Simulation summary

tetragonal aluminum gallium nitride (AlGaN₂) (space group P4̄m2, No. 115), (100) facet, film 11.0 angstroms in thickness; PBE0; calculated band gap Eg: 4.0 eV
monoclinic lanthanum scandium tantalum oxide (LaScTa₂O₈) (space group Cm, No. 8); DFT-r2SCAN; calculated band gap Eg: 3.9 eV
theta-Al₂Cu(101), film 11.3 angstroms in thickness; DFT-PBE; calculated band gap Eg: 0.0 eV; vs measured: bulk Al2Cu (Al2Cu type, I4/mcm): band gap 0 eV (a metal, no gap)
Ga3AlAs3Sb (space group Cm), (010) surface, 6.1 Å film; HSE06@PBE; calculated band gap Eg: 0.6 eV
monoclinic In₄Te₂SeS (space group Pm, No. 6), sheet, 1 ML; PBE+D3(BJ); calculated band gap Eg: 1.5 eV
rutile-type SiO₂(100), film 10.5 angstroms in thickness; WC; calculated band gap Eg: 4.6 eV; vs measured: bulk SiO2 (P42/mnm): optical gap 8.75 eV (single crystal, 290 K, optical absorption threshold)
cubic calcium magnesium silicide (CaMg₇Si₄) (space group P4̄3m, No. 215); PBE0; calculated band gap Eg: 1.5 eV
rhombohedral sodium bismuth selenide (NaBiSe₂) (space group R3m, No. 160); HSE06@PBE; calculated band gap Eg: 1.8 eV